Within Stillinger-Weber (force field), trigonal Cd$_6$SSe$_4$Te in P3m1 is found to have an atomic volume of 28 Å³/atom.
monoclinic ordered Sn$_{0.5}$Ge$_{0.5}$Si$_2$N$_4$ in Pm (-3% biaxial strain in the (001) plane) was studied in GFN1-xTB (tight binding), where its atomic volume equals 11 Å³/atom.
Within DFT (PBEsol), rhombohedral ordered Ga$_{0.6}$Al$_{0.4}$As$_{0.8}$Sb$_{0.2}$ in R3m (+0.8% biaxial strain in the (0001) plane) is found to have an atomic volume of 24 Å³/atom.
Within PET-MAD-S 1.6+D3(BJ) (machine-learned potential), hexagonal BiTeF in P6$_3$mc is found to have an atomic volume of 27 Å³/atom.
Measurements on unstrained SiO2 (P3221) find a volume of 12.58 Å³/atom (298 K, diffraction). Within PET-MAD-S 1.6+D3(BJ) (machine-learned potential), orthorhombic silicon(IV) oxide (SiO$_2$) in Ima2 (-2.4% biaxial strain in the (001) plane) is found to have an atomic volume of 17 Å³/atom.
When CdTe (F-43m) is measured, the volume is 34.01 Å³/atom (diffraction). Within Stillinger-Weber (force field), wurtzite CdTe in P63mc is found to have an atomic volume of 34 Å³/atom.
Within DFT (PBE), rhombohedral ordered Cd$_{0.2}$Mg$_{0.8}$S$_{0.8}$Te$_{0.2}$ in R3m (-1% biaxial strain in the (0001) plane) is found to have an atomic volume of 25 Å³/atom.
orthorhombic YScAlN$_3$ in Imm2 was studied in PET-OMat-S+D3(BJ) (machine-learned potential), where its atomic volume equals 11 Å³/atom.